Calculated properties

- La₃ZnAl₃Si₂ (P-62m, #189): GGA-PBEsol lowest zone-center optical phonon frequency (negative if imaginary) 79.73 cm^-1, ab-plane electron-phonon resistivity at 300 K 67.23 μΩ-cm, phonon contribution to the c-axis resistivity at 300 K 85.17 μΩ-cm, electron-phonon coupling constant λ 0.371, electronic mean free path at T = 300 K 5.047 nm
- Cs₂P₂S₅O (Imm2, #44): r²SCAN volume 31 Å³ per atom
- Hf₂Ta₃Pt (R-3m, #166): RPA@r2SCAN formation energy -0.3 eV/atom
- LiRu₂Si (Fm-3m, #225), constrained to the LiCo₂Si lattice: PBEsol+SOC density of states within about 0.2 eV of the Fermi energy 0.727 states/eV per atom
- Ti3AlC (Pm-3m): optB88-vdW volume 15 Å³ per atom
- Zn₆S₅Te (P3m1, #156): HSE calculated minimum direct band gap 1.186 eV
- Tl₂AlH₅ (P4/mmm, #123): PET-OMAD-S (machine-learned potential) lowest zone-center optical phonon frequency (negative if imaginary) -71.62 cm^-1
- Sr₅SSe₄ (I4/mmm, #139): r²SCAN (remark: doubtful) electron band mass 0.40 m_0
- Al3PAs2 (Imm2): PET-OMat-S (machine-learned potential) Debye temperature derived from elastic moduli 420.5 K
- BeHgS₂ (Cm, #8), under biaxial strain of +0.75% in the (001) plane: HLE17 calculated minimum direct band gap 1.839 eV
- NaLiSn2Br6 (R3): HSE (remark: without LO-TO splitting) highest-frequency Γ mode without LO–TO splitting 208 cm^-1
- HfTaIn4 (P4/mmm): MACE-MPA-0 (machine-learned potential) volume 22 Å³ per atom
- LuIn2AuO6 (P-1): GGA-PBEsol arithmetic mean of the Voigt and Reuss shear moduli 51.18 GPa, Young's modulus (Voigt–Reuss–Hill average) 136.4 GPa, VRH Poisson's ratio 0.333, longitudinal wave velocity of the polycrystalline aggregate 4.720 km/s, S-wave velocity of the polycrystalline material 2.362 km/s
- Nb₄SnC₂P (P-6m2, #187): HISS density of states within about 0.2 eV of the Fermi energy 0.326 states/eV per atom
- BaSiSe₃ (C2/m, #12): r2SCAN-L electron band mass 0.78 m_0
- LaCo₃Pd₂ (Cmmm, #65), -2% uniaxial strain parallel to [010]: HISS total magnetic moment per atom 1.0 μB per atom
- ScSb₃S₆ (R-3, #148): LDA formation energy -0.7 eV/atom
- LuRuSn (P4/nmm, #129): HSE12s lowest zone-center optical phonon frequency (negative if imaginary) 81.70 cm^-1
- VS₂ (R-3m, #166), under biaxial strain of +0.8% in the (0001) plane: r2SCAN+D3(BJ) volume 17 Å³ per atom
- RbLiBr2 (P4/nmm): PET-MAD-S 1.6 (machine-learned potential) volume 31 Å³ per atom [experiment: RbLiBr2 (Cmcm): volume 31.56 Å³/atom (diffraction)]
- HfTiOS (R3m, #160): r²SCAN volume 13 Å³ per atom
- RbAuSeTe2 (C2/c): r2SCAN+D3(BJ)-ATM calculated minimum direct band gap 0.895 eV
- SrNiH₆ (R-3m, #166): r²SCAN harmonic mean of the directional hole effective masses 0.536 m_0
- MgCdO₂ (C2/c, #15): GGA-PBEsol lowest zone-center optical phonon frequency (negative if imaginary) -72.40 cm^-1